First-principles data

monoclinic HfO2 (space group P21/c), +2% biaxial strain in the (001) plane / HSE06@PBE / calculated band gap 5.73 eV [expt.: unstrained HfO2 (P21/c): band gap = 5.9 eV]
Cd2Sn2GeO8 (space group C2/m) / DFT-PBEsol / calculated band gap 0.78 eV
In$_{4}$P$_{2}$AsSb (space group #6), uniaxially strained by +1.5% along [001] / DFT-PBEsol / calculated band gap 0.00 eV
ScGe2InTe5 (space group P3m1) / rev-vdW-DF2 / calculated band gap 0.00 eV